Relaxed structures from a DFT study of Pd on Dy's site in Dy2O3 (Ia-3)

They can include metastable forms and reference structures, such as a clean host or a free molecule. Learned potentials proposed many of the starting structures, and made any amorphous part.

A periodic cell (Dy31O48Pd, charge -3), relaxed in DD-RSH-CAM:
80
Lattice="0 0 -10.5989 0 10.5989 0 10.5989 0 0" pbc="T T T"
Dy 2.636 2.972 -10.57
Dy 7.946 7.604 -10.597
Dy 2.606 8.308 -10.56
Pd 1.188 0.253 -10.246
O 3.923 1.442 -9.555
O 6.784 3.918 -9.575
O 1.481 6.645 -9.557
O 8.871 9.059 -9.342
O 1.055 3.832 -9.215
O 6.327 6.769 -9.228
O 4.303 9.128 -9.22
O 6.654 1.014 -9.119
O 9.331 1.704 -9.09
O 3.94 4.272 -9.08
O 9.203 6.255 -9.131
O 1.436 9.349 -8.824
Dy 5.338 2.64 -8.304
Dy 10.518 7.949 -8.288
Dy 2.991 0.045 -7.998
Dy 8.312 0.025 -7.997
Dy 2.296 5.307 -7.959
Dy 7.606 5.266 -7.968
Dy 0.007 2.609 -7.645
Dy 5.315 7.971 -7.619
O 1.394 1.052 -6.767
O 9.224 4.242 -6.792
O 3.934 6.35 -6.807
O 6.668 9.569 -6.782
O 4.263 1.52 -6.661
O 6.358 3.8 -6.654
O 1.021 6.765 -6.675
O 9.554 9.09 -6.624
O 6.796 6.663 -6.358
O 3.815 9.222 -6.354
O 9.123 1.373 -6.281
O 1.518 3.934 -6.338
Dy 2.629 2.291 -5.285
Dy 7.965 2.976 -5.284
Dy 5.293 5.296 -5.303
Dy 10.595 5.274 -5.314
Dy 2.63 7.61 -5.339
Dy 7.946 8.295 -5.307
Dy 0.001 10.59 -5.305
Dy 5.28 10.592 -5.305
O 6.76 1.373 -4.272
O 9.068 6.634 -4.287
O 1.485 9.21 -4.324
O 3.79 3.935 -4.25
O 1.027 1.48 -3.95
O 6.32 9.079 -3.954
O 9.554 3.81 -3.93
O 4.242 6.802 -3.943
O 3.902 1.021 -3.81
O 6.652 4.241 -3.799
O 1.372 6.316 -3.845
O 9.211 9.529 -3.806
Dy 5.262 2.627 -2.989
Dy 0 7.927 -3.016
Dy 7.611 0.009 -2.654
Dy 2.978 5.321 -2.631
Dy 8.283 5.287 -2.648
Dy 2.275 10.526 -2.601
Dy 0.005 2.62 -2.305
Dy 5.291 7.952 -2.31
O 9.079 1.243 -1.717
O 1.266 8.797 -1.557
O 1.38 4.308 -1.482
O 6.644 6.317 -1.522
O 3.979 9.554 -1.523
O 6.276 1.475 -1.396
O 4.245 3.816 -1.378
O 9.526 6.79 -1.4
O 1.64 1.51 -1.236
O 6.804 9.207 -1.073
O 9.104 3.966 -1.042
O 3.815 6.676 -1.028
Dy 7.99 2.281 -0.047
Dy 0.003 5.307 -0.016
Dy 5.291 5.289 -0.005
Dy 5.302 10.597 -0.015

A periodic cell (Dy31O48Pd, charge +3, net moment 2 μB), relaxed in DD-RSH-CAM with forces of up to 0.15 eV/Å left:
80
Lattice="0 0 -10.5989 0 10.5989 0 10.5989 0 0" pbc="T T T"
Dy 2.642 2.964 -10.566
Dy 10.581 5.291 -10.585
Dy 5.301 10.575 -10.594
O 9.264 9.405 -9.718
O 3.857 1.377 -9.57
O 6.816 3.917 -9.576
O 1.5 6.702 -9.563
O 9.917 1.372 -9.412
O 1.283 9.739 -9.296
O 1.006 3.776 -9.207
O 6.359 6.819 -9.247
O 4.191 9.108 -9.239
O 6.758 1.054 -9.117
O 3.91 4.24 -9.13
O 9.238 6.434 -9.109
Dy 5.315 2.665 -8.287
Dy 0.028 7.989 -8.341
Dy 2.981 0.036 -7.985
Dy 7.636 5.32 -7.98
Dy 2.323 5.323 -7.943
Dy 8.244 10.503 -7.922
Dy 5.265 7.946 -7.634
Dy 0.072 2.707 -7.523
O 1.362 1.017 -6.777
O 9.248 4.263 -6.795
O 3.933 6.338 -6.781
O 6.659 9.552 -6.812
O 4.244 1.477 -6.689
O 6.356 3.83 -6.68
O 1.051 6.824 -6.684
O 9.532 9.078 -6.711
O 9.091 1.363 -6.496
O 6.796 6.683 -6.374
O 3.777 9.24 -6.358
O 1.535 3.922 -6.302
Dy 2.599 2.202 -5.332
Dy 7.944 2.972 -5.323
Dy 10.593 5.326 -5.275
Dy 5.389 5.375 -5.33
Dy 2.646 7.611 -5.276
Dy 7.94 8.27 -5.304
Dy 5.289 10.594 -5.287
Dy 10.574 10.563 -5.309
O 3.674 3.971 -4.285
O 6.837 1.336 -4.231
O 9.087 6.673 -4.23
O 1.483 9.231 -4.191
O 1.01 1.465 -3.911
O 9.539 3.771 -3.924
O 4.233 6.736 -3.909
O 6.346 9.094 -3.924
O 3.914 1.149 -3.773
O 6.633 4.226 -3.812
O 1.346 6.369 -3.761
O 9.214 9.538 -3.84
Dy 10.546 7.954 -2.967
Dy 5.394 2.6 -2.924
Dy 2.267 0.023 -2.635
Dy 8.277 5.271 -2.647
Dy 7.652 10.531 -2.637
Dy 2.924 5.373 -2.54
Dy 10.574 2.62 -2.282
Dy 5.282 7.943 -2.314
O 1.352 4.184 -1.467
O 6.68 6.36 -1.494
O 3.887 9.57 -1.506
O 6.417 1.494 -1.376
O 4.223 3.797 -1.43
O 9.551 6.754 -1.373
O 9.351 0.865 -1.331
O 0.837 9.268 -1.271
O 6.768 9.222 -1.05
O 9.094 3.868 -1.038
O 3.777 6.703 -1.015
O 1.364 1.24 -0.894
Dy 7.927 2.284 -0.019
Dy 5.305 5.313 -0.003
Dy 7.967 7.64 -0.039
Dy 2.616 8.348 -0.022
Pd 0.058 10.58 -0.049

A periodic cell (Dy31O48Pd, charge -1), relaxed in DD-RSH-CAM:
80
Lattice="0 0 -10.5989 0 10.5989 0 10.5989 0 0" pbc="T T T"
Dy 8.044 2.23 -10.579
Dy 7.934 7.575 -10.588
O 3.831 1.384 -9.551
O 6.837 3.895 -9.564
O 1.485 6.713 -9.56
O 9.664 1.329 -9.27
O 8.8 9.001 -9.285
O 1.059 3.809 -9.232
O 6.324 6.761 -9.22
O 4.208 9.107 -9.235
O 1.247 9.642 -9.181
O 6.694 1.037 -9.101
O 3.963 4.277 -9.074
O 9.235 6.261 -9.11
Dy 5.323 2.645 -8.296
Dy 10.531 7.98 -8.326
Dy 2.956 0.02 -7.987
Dy 2.302 5.323 -7.961
Dy 7.618 5.279 -7.953
Dy 8.291 10.558 -7.943
Dy 0.027 2.609 -7.645
Dy 5.304 7.954 -7.619
O 1.386 1.046 -6.794
O 9.243 4.227 -6.801
O 3.93 6.353 -6.795
O 6.662 9.542 -6.766
O 4.256 1.484 -6.691
O 6.358 3.786 -6.661
O 1.036 6.803 -6.686
O 9.583 9.088 -6.616
O 9.13 1.379 -6.353
O 1.507 3.928 -6.364
O 3.784 9.238 -6.368
O 6.8 6.665 -6.347
Dy 2.661 2.312 -5.309
Dy 7.981 2.978 -5.293
Dy 0.009 5.296 -5.3
Dy 5.309 5.296 -5.299
Dy 2.637 7.614 -5.307
Dy 7.957 8.28 -5.291
Dy 0.009 10.595 -5.3
Dy 5.309 10.595 -5.3
O 3.819 3.927 -4.253
O 6.834 1.355 -4.231
O 9.111 6.665 -4.236
O 1.489 9.213 -4.246
O 1.036 1.504 -3.984
O 9.582 3.789 -3.914
O 4.259 6.807 -3.939
O 6.362 9.107 -3.908
O 3.956 1.05 -3.833
O 6.688 4.239 -3.805
O 1.375 6.365 -3.798
O 9.231 9.546 -3.805
Dy 5.314 2.638 -2.98
Dy 10.59 7.983 -2.957
Dy 2.326 0.035 -2.656
Dy 3 5.312 -2.648
Dy 8.316 5.269 -2.639
Dy 7.661 10.571 -2.613
Dy 0.087 2.612 -2.273
Dy 5.294 7.946 -2.303
O 1.383 4.33 -1.491
O 6.655 6.315 -1.526
O 3.923 9.554 -1.499
O 9.371 0.949 -1.418
O 6.41 1.486 -1.364
O 4.294 3.83 -1.379
O 9.559 6.783 -1.369
O 1.813 1.588 -1.311
O 0.952 9.263 -1.329
O 9.132 3.878 -1.041
O 3.779 6.697 -1.036
O 6.787 9.208 -1.048
Dy 2.683 3.015 -0.012
Dy 0.009 5.295 0
Dy 5.309 5.297 -0.001
Dy 2.574 8.363 -0.019
Pd 0.009 10.595 -0.001
Dy 5.308 10.595 -0.001

A periodic cell (Dy31O48Pd, charge +3, net moment 2 μB), relaxed in HSE06 with forces of up to 0.18 eV/Å left:
80
Lattice="0 0 -10.5989 0 10.5989 0 10.5989 0 0" pbc="T T T"
Dy 2.645 2.968 -10.57
Dy 10.579 5.294 -10.591
Dy 5.3 10.577 -10.593
O 9.251 9.364 -9.72
O 3.85 1.377 -9.569
O 6.816 3.923 -9.576
O 1.502 6.696 -9.567
O 9.906 1.367 -9.412
O 1.281 9.741 -9.262
O 1.006 3.768 -9.217
O 6.354 6.822 -9.247
O 4.194 9.106 -9.237
O 6.758 1.048 -9.114
O 3.908 4.239 -9.129
O 9.235 6.425 -9.105
Dy 5.322 2.661 -8.294
Dy 0.031 7.975 -8.337
Dy 2.988 0.035 -7.972
Dy 7.63 5.316 -7.974
Dy 2.32 5.325 -7.946
Dy 8.272 10.511 -7.939
Dy 5.265 7.945 -7.629
Dy 0.067 2.682 -7.54
O 1.368 1.018 -6.774
O 9.252 4.257 -6.808
O 3.929 6.335 -6.788
O 6.669 9.557 -6.825
O 4.25 1.489 -6.685
O 6.352 3.823 -6.68
O 1.048 6.818 -6.682
O 9.541 9.074 -6.71
O 9.095 1.358 -6.482
O 6.794 6.682 -6.367
O 1.54 3.922 -6.31
O 3.782 9.242 -6.349
Dy 5.301 0 -5.297
Dy 2.608 2.218 -5.32
Dy 7.946 2.973 -5.331
Dy 10.592 5.32 -5.282
Dy 5.373 5.36 -5.326
Dy 2.641 7.615 -5.282
Dy 7.941 8.275 -5.304
Dy 10.584 10.563 -5.306
O 3.688 3.965 -4.271
O 6.844 1.338 -4.235
O 9.089 6.673 -4.241
O 1.49 9.231 -4.184
O 1.012 1.474 -3.905
O 9.539 3.77 -3.928
O 4.232 6.751 -3.916
O 6.34 9.096 -3.928
O 3.917 1.134 -3.767
O 6.636 4.229 -3.812
O 1.345 6.368 -3.763
O 9.216 9.546 -3.835
Dy 10.54 7.955 -2.972
Dy 5.395 2.601 -2.929
Dy 8.277 5.279 -2.655
Dy 2.26 0.028 -2.628
Dy 2.929 5.364 -2.558
Dy 7.644 10.53 -2.638
Dy 10.57 2.629 -2.285
Dy 5.281 7.945 -2.314
O 1.353 4.189 -1.475
O 6.674 6.354 -1.501
O 3.882 9.572 -1.508
O 6.417 1.498 -1.369
O 4.229 3.792 -1.429
O 9.555 6.757 -1.377
O 9.334 0.881 -1.341
O 0.828 9.267 -1.257
O 9.089 3.88 -1.045
O 3.772 6.704 -1.017
O 6.768 9.22 -1.046
O 1.364 1.256 -0.889
Pd 0.032 0.004 -0.022
Dy 7.941 2.29 -0.008
Dy 5.303 5.319 -0.001
Dy 7.963 7.627 -0.047
Dy 2.618 8.35 -0.013

A periodic cell (Dy31O48Pd, charge +2, net moment 1 μB), relaxed in HSE06:
80
Lattice="0 0 -10.5989 0 10.5989 0 10.5989 0 0" pbc="T T T"
Dy 5.294 0.014 -10.593
Dy 7.959 2.269 -10.579
Dy 2.633 2.976 -10.555
Dy 5.299 5.291 -10.597
Dy 10.596 5.3 -10.595
Dy 2.67 8.306 -10.573
Pd 10.556 10.59 -10.578
O 9.214 9.349 -9.707
O 3.82 1.377 -9.554
O 6.818 3.92 -9.558
O 1.491 6.715 -9.559
O 9.76 1.339 -9.349
O 1.256 9.718 -9.25
O 1.032 3.834 -9.226
O 6.338 6.826 -9.244
O 4.188 9.1 -9.225
O 6.708 1.044 -9.1
O 3.913 4.249 -9.104
O 9.222 6.42 -9.114
Dy 5.311 2.665 -8.285
Dy 0.013 7.973 -8.319
Dy 2.966 0.047 -7.952
Dy 7.609 5.319 -7.957
Dy 8.318 10.579 -7.96
Dy 2.308 5.323 -7.944
Dy 0.045 2.644 -7.623
Dy 5.276 7.948 -7.607
O 1.371 1.042 -6.767
O 9.239 4.24 -6.834
O 3.912 6.357 -6.782
O 6.671 9.563 -6.825
O 4.239 1.504 -6.675
O 6.347 3.813 -6.674
O 1.034 6.828 -6.675
O 9.554 9.106 -6.703
O 9.104 1.372 -6.415
O 1.496 3.922 -6.363
O 6.782 6.68 -6.357
O 3.763 9.249 -6.347
Dy 5.299 0.003 -5.313
Dy 10.586 0.017 -5.3
Dy 2.651 2.33 -5.294
Dy 7.947 2.983 -5.321
Dy 5.295 5.303 -5.3
Dy 10.595 5.281 -5.316
Dy 2.647 7.616 -5.28
Dy 7.92 8.296 -5.328
O 9.089 6.671 -4.265
O 6.811 1.36 -4.248
O 3.81 3.923 -4.244
O 1.49 9.239 -4.129
O 1.038 1.516 -3.893
O 9.55 3.773 -3.92
O 4.235 6.785 -3.916
O 6.331 9.102 -3.923
O 3.913 1.046 -3.773
O 6.679 4.255 -3.803
O 1.347 6.338 -3.796
O 9.205 9.563 -3.841
Dy 10.521 7.917 -3.066
Dy 5.322 2.661 -2.982
Dy 2.315 0.08 -2.668
Dy 8.283 5.278 -2.662
Dy 2.972 5.274 -2.646
Dy 7.601 10.556 -2.646
Dy 10.56 2.623 -2.261
Dy 5.265 7.94 -2.311
O 1.354 4.179 -1.494
O 6.684 6.359 -1.5
O 3.831 9.552 -1.483
O 6.397 1.498 -1.364
O 4.236 3.773 -1.356
O 9.594 6.832 -1.374
O 9.302 0.862 -1.334
O 0.692 9.228 -1.188
O 9.087 3.904 -1.037
O 3.773 6.674 -1.032
O 6.742 9.225 -1.042
O 1.342 1.235 -0.887
Dy 7.932 7.629 -0.035

A periodic cell (Dy31O48Pd, charge +3, net moment 2 μB), relaxed in DD-RSH-CAM:
80
Lattice="0 0 -10.5989 0 10.5989 0 10.5989 0 0" pbc="T T T"
Dy 8.003 2.272 -10.562
Dy 2.638 2.971 -10.556
Dy 0.001 5.297 -10.585
Dy 5.289 5.279 -10.596
Dy 5.303 10.584 -10.581
O 9.23 9.42 -9.93
O 3.839 1.371 -9.568
O 6.828 3.915 -9.561
O 1.516 6.703 -9.546
O 9.737 1.334 -9.344
O 1.194 9.708 -9.263
O 1.053 3.832 -9.209
O 6.334 6.788 -9.247
O 4.166 9.107 -9.239
O 6.724 1.034 -9.103
O 3.927 4.224 -9.12
O 9.235 6.487 -9.099
Dy 5.323 2.648 -8.284
Dy 0.094 7.906 -8.245
Dy 2.965 0.029 -7.984
Dy 7.629 5.309 -7.964
Dy 8.309 0.028 -7.913
Dy 2.35 5.298 -7.94
Dy 0.04 2.639 -7.64
Dy 5.271 7.964 -7.634
O 1.354 1.017 -6.786
O 9.256 4.241 -6.828
O 3.944 6.349 -6.765
O 9.54 9.107 -6.763
O 6.67 9.572 -6.812
O 4.234 1.473 -6.694
O 6.353 3.83 -6.673
O 1.066 6.804 -6.667
O 9.096 1.372 -6.406
O 6.8 6.691 -6.374
O 3.776 9.242 -6.358
O 1.536 3.91 -6.329
Dy 5.298 0.002 -5.3
Dy 2.593 2.212 -5.343
Dy 7.947 2.977 -5.318
Dy 0.003 5.279 -5.284
Dy 5.393 5.379 -5.321
Dy 2.664 7.619 -5.264
Dy 7.944 8.291 -5.323
Dy 10.591 10.58 -5.294
O 3.666 3.987 -4.313
O 9.098 6.668 -4.26
O 6.839 1.337 -4.227
O 1.5 9.236 -4.187
O 1.017 1.476 -3.896
O 9.54 3.775 -3.922
O 4.242 6.756 -3.897
O 6.348 9.095 -3.912
O 9.22 9.537 -3.851
O 3.918 1.155 -3.774
O 6.629 4.221 -3.803
O 1.354 6.361 -3.772
Dy 10.55 7.956 -2.979
Dy 5.407 2.578 -2.898
Dy 8.288 5.268 -2.668
Dy 2.265 0.034 -2.626
Dy 7.652 10.53 -2.642
Dy 2.932 5.367 -2.547
Dy 10.574 2.64 -2.277
Dy 5.276 7.949 -2.307
O 1.355 4.199 -1.467
O 6.66 6.33 -1.508
O 3.896 9.574 -1.509
O 9.365 0.886 -1.368
O 6.443 1.471 -1.357
O 4.215 3.79 -1.427
O 9.553 6.747 -1.387
O 0.855 9.306 -1.295
O 9.102 3.891 -1.04
O 3.768 6.706 -1.012
O 6.816 9.212 -1.001
O 1.34 1.268 -0.846
Pd 0.02 0.051 -0.058
Dy 7.901 7.521 -0.082
Dy 2.594 8.359 -0.025

A periodic cell (Dy31O48Pd, charge +2, net moment 1 μB), relaxed in DD-RSH-CAM:
80
Lattice="0 0 -10.5989 0 10.5989 0 10.5989 0 0" pbc="T T T"
Dy 7.981 2.258 -10.568
Dy 10.574 5.299 -10.596
Dy 2.693 3.08 -10.52
Pd 10.568 10.551 -10.546
O 9.246 9.338 -9.76
O 3.772 1.385 -9.599
O 6.821 3.92 -9.563
O 1.479 6.705 -9.562
O 9.732 1.306 -9.314
O 1.035 3.843 -9.214
O 6.355 6.834 -9.247
O 4.165 9.122 -9.233
O 1.227 9.716 -9.231
O 6.694 1.041 -9.101
O 3.926 4.272 -9.096
O 9.219 6.414 -9.118
Dy 5.32 2.661 -8.29
Dy 0.008 7.964 -8.328
Dy 7.609 5.322 -7.957
Dy 8.32 10.576 -7.968
Dy 2.959 0.043 -7.949
Dy 2.296 5.332 -7.928
Dy 0.033 2.641 -7.617
Dy 5.27 7.96 -7.622
O 9.232 4.245 -6.821
O 3.91 6.362 -6.787
O 6.669 9.558 -6.823
O 1.368 1.049 -6.749
O 4.231 1.503 -6.693
O 6.339 3.811 -6.689
O 1.029 6.824 -6.683
O 9.543 9.102 -6.715
O 9.097 1.365 -6.409
O 6.774 6.678 -6.36
O 3.767 9.249 -6.352
O 1.484 3.923 -6.344
Dy 5.3 0.003 -5.307
Dy 2.653 2.316 -5.276
Dy 7.926 2.981 -5.336
Dy 5.289 5.303 -5.304
Dy 10.586 5.318 -5.314
Dy 2.643 7.611 -5.29
Dy 7.923 8.287 -5.317
Dy 10.577 10.593 -5.308
O 6.817 1.359 -4.239
O 3.808 3.918 -4.239
O 9.089 6.68 -4.246
O 1.485 9.222 -4.197
O 9.537 3.784 -3.93
O 4.231 6.785 -3.919
O 6.344 9.114 -3.917
O 3.912 1.034 -3.783
O 1.04 1.483 -3.841
O 6.668 4.243 -3.823
O 1.341 6.352 -3.774
O 9.216 9.555 -3.832
Dy 5.318 2.647 -2.98
Dy 10.54 7.955 -2.97
Dy 2.975 5.285 -2.655
Dy 8.255 5.3 -2.664
Dy 2.278 10.565 -2.693
Dy 7.626 10.558 -2.636
Dy 10.505 2.687 -2.348
Dy 5.266 7.953 -2.316
O 1.355 4.118 -1.497
O 6.668 6.372 -1.504
O 3.864 9.567 -1.495
O 6.424 1.494 -1.364
O 4.257 3.806 -1.357
O 9.547 6.762 -1.381
O 9.393 0.889 -1.339
O 0.856 9.266 -1.25
O 9.078 3.893 -1.057
O 3.763 6.684 -1.044
O 6.755 9.23 -1.043
O 1.358 1.186 -0.686
Dy 7.948 7.626 -0.054
Dy 5.292 0.003 -0.004
Dy 5.313 5.324 -0.004
Dy 2.607 8.324 -0.018

A periodic cell (Dy31O48Pd, charge -2, atomic moments summing to 1 μB), relaxed in r2SCAN:
80
Lattice="0 0 -10.5989 0 10.5989 0 10.5989 0 0" pbc="T T T"
Pd 0.003 0.002 -10.597
Dy 7.976 7.628 -10.592
Dy 2.619 8.311 -10.538
O 6.791 3.917 -9.573
O 1.501 6.617 -9.572
O 3.807 1.378 -9.546
O 9.068 9.17 -9.479
O 9.485 1.576 -9.216
O 1.058 3.799 -9.22
O 6.354 6.785 -9.223
O 4.345 9.116 -9.219
O 6.673 1.036 -9.115
O 3.941 4.255 -9.093
O 9.216 6.301 -9.115
O 1.587 9.268 -8.799
Dy 5.317 2.64 -8.304
Dy 10.596 7.956 -8.283
Dy 8.333 0.014 -8.002
Dy 2.309 5.294 -7.955
Dy 7.612 5.278 -7.968
Dy 3.008 10.584 -7.937
Dy 10.597 2.628 -7.634
Dy 5.323 7.959 -7.606
O 1.386 1.054 -6.791
O 9.23 4.25 -6.793
O 3.935 6.344 -6.797
O 6.691 9.565 -6.801
O 4.279 1.52 -6.65
O 6.352 3.798 -6.667
O 1.042 6.765 -6.665
O 9.563 9.104 -6.651
O 9.117 1.377 -6.327
O 1.502 3.925 -6.341
O 6.811 6.661 -6.345
O 3.838 9.221 -6.321
Dy 0.003 0.001 -5.299
Dy 5.303 0.002 -5.299
Dy 2.646 2.302 -5.294
Dy 7.964 2.988 -5.282
Dy 0.003 5.301 -5.299
Dy 5.303 5.301 -5.299
Dy 2.639 7.614 -5.318
Dy 7.957 8.299 -5.303
O 6.766 1.381 -4.277
O 3.793 3.94 -4.254
O 9.103 6.676 -4.258
O 1.488 9.224 -4.27
O 1.04 1.497 -3.947
O 9.562 3.836 -3.933
O 4.251 6.804 -3.931
O 6.324 9.082 -3.948
O 3.913 1.035 -3.799
O 6.669 4.256 -3.801
O 1.375 6.353 -3.804
O 9.218 9.548 -3.807
Dy 5.279 2.642 -2.993
Dy 0.006 7.973 -2.965
Dy 7.595 0.017 -2.662
Dy 2.992 5.322 -2.631
Dy 8.295 5.308 -2.644
Dy 2.271 10.589 -2.596
Dy 0.009 2.646 -2.314
Dy 5.288 7.961 -2.293
O 9.016 1.334 -1.8
O 1.388 4.301 -1.483
O 6.663 6.345 -1.505
O 3.93 9.564 -1.484
O 6.26 1.486 -1.38
O 4.251 3.818 -1.374
O 9.547 6.802 -1.378
O 1.12 9.024 -1.383
O 1.536 1.431 -1.118
O 6.796 9.223 -1.052
O 9.102 3.984 -1.027
O 3.813 6.684 -1.026
Dy 7.986 2.29 -0.059
Dy 5.302 0.002 0
Dy 2.628 2.973 -0.008
Dy 0.002 5.3 0.001
Dy 5.302 5.301 0.001
